DFT results

Formula, Space group, System, Functional, Remark, Result, observed
cubic LiLuPdGe, "F-43m, #216", -, optB86b-vdW, -, elastic constant C44 63.33 GPa; Poisson's ratio (Hill average) 0.315; longitudinal speed of sound in a polycrystal 4.081 km/s; transverse speed of sound in a polycrystal 2.121 km/s; elastic Debye temperature 277.7 K, -
alpha-TeO2, P41212, +3% biaxial strain in the (001) plane, WC, -, mean electron effective mass 0.83 electron masses, -
HfZr5C3N3, Cm, -, PET-MAD-S 1.6 (machine-learned potential), -, formation energy -1.4 eV per atom, -
NaIn2Br3, C2/c, C2 order with 56% unlike pairs, r2SCAN, -, volume 33 Å³ per atom, -
rhombohedral SnGeSeTe, "R-3m, #166", R-3m order with 38% unlike pairs, PBEsol, -, volume 26 Å³ per atom, -
cubic Ti6RuPd, "Pm-3, #200", -, HSE06, -, lowest optical phonon at the zone centre (negative if imaginary) -88.24 cm⁻¹, -
trigonal Ca3Ga3Si2SbO14, "P321, #150", +1.5% biaxial strain in the (0001) plane, r2SCAN, -, volume 13 Å³ per atom, -
Ag2HfSeO6, Fm-3m, -, QSGW, -, calculated smallest direct gap 4.361 eV, -
tetragonal Ba2Sc2O5, "P4/mmm, #123", -, r²SCAN+rVV10, -, volume 16 Å³ per atom, -
monoclinic C4H2N4S4, "C2/c, #15", at 6 GPa, HSE06+D3, -, volume 12 Å³ per atom, "C4H2N4S4 (C2/c) at ambient pressure: volume = 15.05 Å³/atom (291 K, diffraction)"
monoclinic C26H16S2, "P21/c, #14", -, HSE06+D3, -, lattice constant a 6.808 Å; lattice constant b 10.60 Å; lattice constant c 12.80 Å; density 1.422 g/cm³; mean distance to the nearest neighbour 1.183 Å; β of the conventional cell 96.91 °, "a = 6.792, b = 10.677, c = 12.729 Å (single crystal, 173 K, single-crystal X-ray diffraction, on the paper's own axes)"
cubic FeTl12, "Im-3, #204", -, r2SCAN, -, volume 29 Å³ per atom, -
monoclinic Ir6CoNi, "C2/m, #12", spins 120° spiral, LDA, -, net magnetic moment 0.0 μB per atom, -
monoclinic Ti4PdPtNi2Si4, "Pm, #6", -, HSE06, -, formation energy -0.9 eV per atom, -
triclinic C6Al2Cl10N2Te4, "P-1, #2", -, r²SCAN+rVV10, -, hole mass (harmonic mean over directions) 2.015 m_e, -
monoclinic La2C2P4ClF, "Pm, #6", -, N12, -, calculated band gap 0.3 eV, -
hexagonal AgZn5, "P-62m, #189", -, PET-OMAD-S (machine-learned potential), -, elastic constant C44 48.44 GPa; Poisson's ratio (Hill average) 0.332; longitudinal speed of sound in a polycrystal 4.347 km/s; transverse speed of sound in a polycrystal 2.182 km/s; elastic Debye temperature 301.0 K, -
Heusler Co2FeIn, "Fm-3m, #225", -, LDA, -, elastic Debye temperature 384.4 K, -
rhombohedral Sc4Pd2AgIn, "R-3m, #166", +0.5% biaxial strain in the (11-20) plane, r2SCAN, -, calculated band gap 0.0 eV, -
tetragonal CrCo4Ga3, "P4/mmm, #123", at 4 GPa, HSE06, -, net magnetic moment 0.7 μB per atom, "CoCr0.25Ga0.75 (alloy) at ambient pressure: saturation moment per atom = 0.35 μB (0 K, quenched, bulk magnetic measurements)"
trigonal CsMoSeO6, "P312, #149", -, PBEsol, -, volume 17 Å³ per atom, -
trigonal ordered In0.5Sc0.5N, "P-3m1, #164", -, r²SCAN+rVV10, -, elastic constant C33 253.4 GPa; elastic constant C44 106.2 GPa; Poisson's ratio (Hill average) 0.325; longitudinal speed of sound in a polycrystal 6.686 km/s; transverse speed of sound in a polycrystal 3.404 km/s; elastic Debye temperature 470.7 K, -
orthorhombic C8O4Te2, "Pnnm, #58", -, r²SCAN+D4, doubtful, static dielectric constant 6, -
hexagonal Ti4GeC2P, "P-6m2, #187", -, PET-MAD-S 1.6 (machine-learned potential), -, formation energy -1.1 eV per atom, -
monoclinic Ca2BiNbO6, "C2/m, #12", -, PBEsol, -, bulk modulus 139 GPa, -
trigonal Ag3HfRh8, "P3m1, #156", -, PBEsol, -, density of states within about 0.4 eV of the Fermi level 1.020 states/eV per atom; shear modulus (Hill average) 60.14 GPa; Young's modulus (Hill average) 164.8 GPa; elastic constant C11 328.1 GPa; elastic constant C12 169.3 GPa; elastic constant C13 145.3 GPa, -
CsTcF6, R-3m, -3% biaxial strain in the (0001) plane, r2SCAN, -, "energy relative to the unstrained cell 3.314 meV/atom; mean in-plane stress, positive in tension -0.915 GPa", -
tetragonal SrGaAlS4, "P4/nbm, #125", -, r²SCAN+D3(BJ)-ATM, -, calculated band gap 3.1 eV, -
trigonal Y2Pt4In3, "P-3m1, #164", on the lattice of Y2Co4In3, r²SCAN-L, -, density of states within about 0.2 eV of the Fermi level 0.398 states/eV per atom, -
monoclinic Cs2PuO2F4, "C2/m, #12", -, SevenNet-0 (machine-learned potential), without LO-TO splitting, highest zone-center phonon frequency 908 cm⁻¹, -
trigonal MgHg4Zn3Se8, "P3m1, #156", -, PBEsol, -, volume 26 Å³ per atom, -
trigonal LaLiCdAs2, "P3m1, #156", -0.75% biaxial strain in the (0001) plane, HSE06, -, volume 24 Å³ per atom, -